Simulation summary

At the DFT-r2SCAN level, V3GaH3 [Pm-3n] shows a V/N of 9 Å^3/atom.
According to DFT-r2SCAN, Ce2ThB6C3 [R-3m] has a bulk modulus B of 175 GPa.
According to an optimally tuned hybrid (PBE-based), Cs2TeSe2 [Cmc21] has a short-range HFX fraction αSR (tuned) of 34.0 % and a spatial spread of the Wannier orbital on which the hybrid functional is tuned of 5.55 Å².
At the DFT-r2SCAN level, Pr3Cu4Sn4 [Immm] shows a bulk modulus B of 82 GPa.
According to r2SCAN+rVV10, stannous sulfide [Pmn21] has a V/N of 27 Å^3/atom. As measured, SnS (Pnma) has a volume of 24.54 Å³/atom (diffraction).
At the DFT-r2SCAN level, AuSn3Se2 [I4/mmm] shows a V/N of 25 Å^3/atom.
According to DFT-r2SCAN, Mn3Ga2Al2 [P4/mmm] has a ΔEf of -0.3 eV atom⁻¹.
According to DFT-r2SCAN, a Nb6ReAu(211) slab [Pm-3] has an E_vac − EF of 3.9 eV.
According to r2SCAN+rVV10, La4Bi2Te [I4/mmm] has a V/N of 35 Å^3/atom.
At the DFT-r2SCAN level, CrRh7 [Fm-3m] shows a V/N of 14 Å^3/atom.
According to DFT-PBEsol, HfIrGa [P-62m] has a V/N of 16 Å^3/atom.
At the DFT-r2SCAN level, Ba2Lu2O5 [Ima2] shows a density of 7.31 g cm⁻³, an E_hull (compound itself excluded from the hull) of 36 meV/atom and an atomisation energy per atom of 6.36 eV atom⁻¹.